Ba2PdO4 (Cmmm)
functional: HSE06
average volume per atom: 19.1 Å³/atom

orthorhombic Ni2La2O3N (Fmmm)
functional: r2SCAN
average bond length from N to its 2 closest atoms: 1.901 Å

KNa2YCl6 (R3)
functional: PBEsol
remark: without LO-TO splitting
highest-frequency Γ mode without LO–TO splitting: 262 cm-1

tetragonal AlSb (P4_2/mnm)
functional: evGW0@r2SCAN
computed E_gap: 1.52 eV
lab value: AlSb (zincblende, F-43m): band gap 1.6 eV (0 K)

trigonal AlGa2BN4 (P3m1)
functional: PBEsol
elastic stiffness constant C13: 115.9 GPa
elastic stiffness constant C33: 483.4 GPa
elastic stiffness constant C44: 96.21 GPa
Voigt-Reuss-Hill Poisson ratio ν_VRH: 0.342
Vickers hardness HV from an empirical formula: 11.40 GPa
polycrystalline longitudinal elastic wave velocity vl: 7.984 km/s

Ti2Pd2GeSi (R3m), +1.2% biaxial strain in the (0001) plane
functional: r2SCAN
remark: without LO-TO splitting
highest-frequency Γ mode without LO–TO splitting: 318 cm-1

RbK2LaCl6 (R3)
functional: MACE-MPA-0 (machine-learned potential)
polycrystalline shear modulus in the Voigt-Reuss-Hill approximation: 4.05 GPa
Young's modulus E in the Hill approximation: 10.91 GPa
elastic stiffness constant C11: 20.80 GPa
elastic stiffness constant C12: 12.83 GPa
elastic stiffness constant C13: 9.08 GPa
elastic stiffness constant C33: 11.99 GPa

cubic Ni2ZrMg (Fm-3m), +1.5% shear strain between [001] and [110]
functional: vdW-DF2
softest optical mode frequency at q = 0 (negative if unstable): 111.5 cm-1

trigonal Zn4CdTe5 (P3m1), -1% biaxial strain in the (0001) plane
functional: PBEsol
strain energy: 1.767 meV/atom
average in-plane stress (σxx + σyy)/2 (tensile > 0): -0.986 GPa

hexagonal Sn3Zn2Ba (P6/mmm)
functional: HISS+SOC
computed E_gap: 0.00 eV

trigonal PSCl (P3m1)
functional: r2SCAN+D3(BJ)
softest optical mode frequency at q = 0 (negative if unstable): 13.43 cm-1

monoclinic PtSnS2Te2 (P2/m)
functional: HSE06+D3(BJ)
softest optical mode frequency at q = 0 (negative if unstable): 83.65 cm-1

monoclinic PbMgSr2S4 (P2/m)
functional: PBEsol
effective mass of electrons: 0.34 m₀

NaIrS2 (R3m)
functional: LDA
effective mass of electrons: 0.33 m₀

orthorhombic RhAsSe (Pca2_1), on the lattice of RhAsS
functional: N12
computed lowest direct band-gap energy E_dir: 1.466 eV

orthorhombic HgAg2SiO4 (Pmn2_1)
functional: r2SCAN
average volume per atom: 14.3 Å³/atom

tetragonal FeSr2O2F2 (I4/mmm), -2.4% uniaxial strain along [110]
functional: PBEsol
remark: doubtful: two programs disagree under PBEsol
uniaxial stress (tension positive): -3.247 GPa

tetragonal Ba3SiO5 (I4/mcm)
functional: PBEsol
static k value: 28.2

rhombohedral Sc3N2 (R-3m)
functional: SevenNet-0 (machine-learned potential)
softest optical mode frequency at q = 0 (negative if unstable): 89.56 cm-1

cubic Cu7Ge (Fm-3m)
functional: r2SCAN
unit cell dimension a: 7.242 Å
crystal density: 9.048 g/cm^3
average nearest-neighbor distance: 2.561 Å
minimum distance from Ge to its nearest neighbors: 2.561 Å
longest center-to-vertex distance in the Ge coordination polyhedron: 2.561 Å

monoclinic VSi3C4 (Cm)
functional: HSE06
formation energy: -0.09 eV atom⁻¹

CaF2 (Fm-3m), +2% uniaxial strain along [110]
functional: PBEsol
computed lowest direct band-gap energy E_dir: 7.423 eV
lab value: unstrained CaF2 (Fm-3m): smallest direct gap 12.1 eV (far-UV reflectance)

Al6P2As3Sb (P-4m2)
functional: r2SCAN+D3(BJ)-ATM+SOC
remark: doubtful
effective mass of electrons: 0.35 m₀

orthorhombic AgK2Sb (Cmcm), -0.75% uniaxial strain along [100]
functional: PET-OMat-S+D3(BJ) (machine-learned potential)
strain energy: 0.221 meV/atom
uniaxial stress (tension positive): -0.294 GPa

CaInSe2 (P4/mmm)
functional: PET-OMAD-S (machine-learned potential)
softest optical mode frequency at q = 0 (negative if unstable): 46.00 cm-1

Hf2ZrRh (P4/mmm)
functional: MS2
computed E_gap: 0.00 eV

rhombohedral YLi2O6I (R-3), at 16 GPa
functional: PBEsol
softest optical mode frequency at q = 0 (negative if unstable): 166.9 cm-1
mean electronic dielectric constant ε∞: 3.749
mean long-wavelength refractive index: 1.936
signed birefringence (nε − nω): 0.025

SrGa2Te4 (Cccm)
functional: HSE06
softest optical mode frequency at q = 0 (negative if unstable): 32.60 cm-1

rhombohedral ScTlF6 (R-3), at 5 GPa
functional: HISS
computed lowest direct band-gap energy E_dir: 7.616 eV

cubic ZnPdLaCa (F-43m)
functional: MACE-MPA-0 (machine-learned potential)
softest optical mode frequency at q = 0 (negative if unstable): 42.44 cm-1

trigonal Sc5LuN6 (P-3m1)
functional: LDA
average volume per atom: 11.2 Å³/atom

monoclinic InTlK2I4 (P2/m)
functional: r2SCAN50
computed E_gap: 5.46 eV